Computed values

sodium cuprate(III) (Pmmn) by r2SCAN+U => enthalpy of formation -1.13 eV per atom
barium metasilicate (P6_3/mmc) by HSE06 => computed VBM–CBM gap 6.74 eV
Ti7SiO16 (R32) by r2SCANh => computed minimum direct energy gap 3.19 eV, ρ 4.52 g/cm³, decomposition energy ΔEd (compound minus competing phases) 191 meV per atom
AgScSe2 (R-3m), (10-14) face by r²SCAN => surface energy γ 0.28 J/m2
lead niobate (C2/c) by r²SCAN => mean atomic volume 13.2 Å^3/atom; vs observed: PbNb2O6 (R3m): volume = 13.62 Å³/atom (diffraction)
Ba2ZnSbO6 (Fm-3m) by r2SCAN+rVV10 => a-axis plasma energy ħω_p 2.01 eV, plasma frequency along the b axis 2.01 eV, plasma frequency for light polarized along c 2.01 eV, maximum directional plasma frequency ωp,max 2.01 eV
iron diselenide (Pa-3) by LDA => enthalpy of formation -0.46 eV per atom; vs observed: FeSe2 (phase not stated): formation enthalpy = -108.7 kJ/mol (298.15 K, derived from measured decomposition enthalpy at 857 K, decomposition calorimetry)
K2ZnTe2 (Ibam) by r²SCAN => ρ 3.71 g/cm³, cohesive energy (E_coh) 2.59 eV per atom
Bi2ZrTiO7 (P41), (100) surface by r²SCAN => surface energy γ 0.82 J/m2
Cd3Ga2Ti3O12 (P1) by r2SCANh => enthalpy of formation -2.38 eV per atom
LiCa3Ni8O16 (P1) by r²SCAN => ρ 5.33 g/cm³, decomposition energy ΔEd (compound minus competing phases) 21 meV per atom, cohesive energy (E_coh) 4.84 eV per atom, N(EF) 0.12 per eV per atom
TaVO5 (P2_1/c) by r2SCAN+U => mean atomic volume 16.3 Å^3/atom; vs observed: TaVO5 (Pnma): volume = 16.19 Å³/atom (diffraction)